1. LiNbFe2SiP in P4/nmm: r2SCAN average volume per atom 13.9 Å3/atom
2. BeMoSiO₆ in P1: r2SCAN D_calc 3.34 g/cm3, ΔE vs. competing phases 104 meV/atom, cohesive energy 5.95 eV atom⁻¹
3. MgZnTe₂ in I4̄2d, light: 450, lifetime: 1, gap: HSE06, bands: semilocal: a photovoltaic cell's simulation (drift-diffusion, with HSE06's gap and AMSET on r²SCAN's bands) η_PV (450 nm laser illumination) 61.8 %, open-circuit voltage (V_OC) at a laser wavelength of 450 nm 2.01 V, short-circuit current density J_sc normalized to laser irradiance at 450 nm 359 mA/W, J–V curve fill factor at a laser wavelength of 450 nm 86 %
4. Cu₂MoO₃ in P4mm: r2SCAN average volume per atom 13.2 Å3/atom
5. MnRhAl₂ in I4/mmm: r2SCAN max. atomic moment 3.37 μB, spontaneous magnetization 0.00 T, unsigned degree of spin polarisation at E_F 0.00 %, energy of the lowest non-ferromagnetic order relative to the ferromagnetic state -121 meV per magnetic atom
6. InS in P63/mmc: r²SCAN+rVV10 average volume per atom 26.4 Å3/atom [experiment: InS (Pnnm): volume 23.29 Å³/atom (diffraction)]
7. KSbO3-type Bi₃Os₃O₁₁: PBEsol average volume per atom 11.9 Å3/atom
8. FeB₃ in P2₁/m: r2SCAN modulus of rigidity (G) 236 GPa, elastic modulus (E) 555 GPa
9. FeNi2Al3As2 in Pc: r2SCAN magnetic moment 0.00 μ_B/atom
10. AlMo₄N₅ in I4/mmm: r2SCAN D_calc 8.23 g/cm3, ΔE vs. competing phases 274 meV/atom, cohesive energy 5.49 eV atom⁻¹, total DOS at the Fermi energy 0.45 per eV per atom
11. HfRuTaO₇ in P2₁/c: PET-OMat, harmonic, on a structure that the potential relaxed and DFT didn't frequency of the softest zone-centre optic mode with a machine-learning interatomic potential (negative when imaginary) 21 cm^-1, ω_max(Γ) (MLIP, no LO-TO splitting) 925 cm^-1, phonon ω_min over cell-doubling q (ML potential, < 0 if imaginary) 10 cm^-1, wavenumber of the largest imaginary mode from a machine-learned force field (written as negative, 0 if absent) 0 cm^-1, MLIP maximum phonon frequency 952 cm^-1, average phonon frequency from a machine-learning interatomic potential 363 cm^-1
12. Ru₂O₅ in C2/c: r²SCAN+U ΔE_f -0.83 eV atom⁻¹